Calculated properties

Zn₅S₄Te (No. 119) by r2SCAN -> calculated band gap Eg 1.55 eV
rock-salt SrO by PBE -> electron band mass 0.53 m_e [measured: electron mass = 0.77 m_e (polaron, Hall mobility)]
SiC (No. 187), 2D sheet, 1 layer by HSE06@PBE -> calculated Eg^dir 3.465 eV [measured: bulk SiC (3C, F-43m): smallest direct gap = 5.8 eV (X5v-X1c critical point transition, assigned with band calculation, reflectivity)]
wurtzite AlP (No. 186), (11-20) surface plane, 7.7 Å film by HSE06@PBE -> calculated band gap Eg 2.63 eV [measured: bulk AlP (F-43m): band gap = 2.49 eV (300 K, indirect)]
Zr2N2S (P63/mmc), As substituting for S, 25% As by r2SCAN -> lattice parameter a 3.610 angstrom, unit-cell edge length c 13.13 angstrom, avg. dopant–NN distance (12 neighbors) 3.157 angstrom, ΔV_atom/V_atom 1.647 %
Lu2S3 (R-3c), (0001) surface, 9.0 Å film by r2SCAN -> mean nearest-neighbor separation 2.623 angstrom, slab thickness d between the centres of the outermost atoms 6.096 angstrom, closest atom–atom distance 2.557 angstrom
Sn₂CSi (No. 156) by PBE -> lattice parameter a 3.912 angstrom, unit-cell edge length c 6.600 angstrom, theoretical density 5.270 g cm⁻³, mean nearest-neighbor separation 2.328 angstrom, closest atom–atom distance 2.225 angstrom
ferroelectric NaNO₂ by HSE06@PBE -> calculated band gap Eg 4.35 eV [measured: optical gap = 3.14 eV (293.15 K, optical absorption edge)]
FeSi-type MnSi, neutral V_Mn, 32-atom cell by r2SCAN -> electronic DOS in a window of about ±0.4 eV centered on the Fermi energy 0.441 states/eV per atom, spin polarization near the Fermi level -27.47 %, total spin moment per cell 29.19 Bohr magnetons, largest single-site spin moment (m_max) 2.489 Bohr magnetons
NiSnBr₆ (No. 146), 2D sheet, 2 layers by rev-vdW-DF2 -> mean nearest-neighbor separation 2.555 angstrom, thickness d from the bottommost to the topmost atom 9.173 angstrom, mean interlayer spacing ⟨d⟩ 6.185 angstrom
Ti4HgPbC2 (P-6m2) by PBE -> electronic DOS in a window of about ±0.4 eV centered on the Fermi energy 0.510 states/eV per atom
ZrSnS₂Se₂ (No. 6), 2D sheet, 3 layers by PBE+D3(BJ) -> cleavage energy 0.38 J/m2
CaGaGe (No. 194), neutral Ge_Ga, 36-atom cell, from the pure elements by PBEsol -> defect formation enthalpy ΔHf 0.44 eV
Li₂TaNbO₆ (No. 146), neutral V_Ta, 40-atom cell by PBE -> avg. 1NN radial relaxation around the defect (+ outward, − inward) 0.306 angstrom, largest host-atom relaxation distance 0.681 angstrom
SiGe (No. 10) by PBE -> lattice parameter a 6.874 angstrom, lattice parameter b 3.971 angstrom, unit-cell edge length c 9.712 angstrom
HfO2 (Pca21), (100) surface, 5.3 Å film by LDA -> E_vac − E_CBM 3.55 eV [measured: HfO2 (phase not stated): electron affinity = 2.5 eV]
WSeTe (No. 62), 2D sheet, 1 layer by PBE+D3(BJ) -> E_vac − E_CBM 3.37 eV
α-Ga₂O₃ by PBE -> formation energy per atom -1.81 eV per atom [measured: Ga2O3 (β, monoclinic, C2/m): formation enthalpy = -1089.1 kJ/mol]
layered alpha-LiAlO₂, (11-20) surface plane, 8.4 Å film by PBE0@PBE -> calculated band gap Eg 5.93 eV
costibite CoSbS, Bi_Sb, 1 in 8 by PBE -> electronic DOS in a window of about ±0.4 eV centered on the Fermi energy 0.270 states/eV per atom
NbBiCl (No. 156) by rev-vdW-DF2 -> formation energy per atom -0.48 eV per atom
Janus SnSSe (No. 156), 2D sheet, 1 layer by r2SCAN+D3(BJ) (remark: doubtful) -> ionization potential 6.31 eV
Hg₄Te₃Se (No. 215), Zn_Hg, 1 in 16 by PBE -> lattice parameter a 6.530 angstrom, avg. dopant–NN distance (4 neighbors) 2.663 angstrom, ΔV_atom/V_atom -1.484 %
Co₃Ag (No. 221) by MACE-MPA-0 (machine-learned potential) -> average volume per atom 12.6 A^3/atom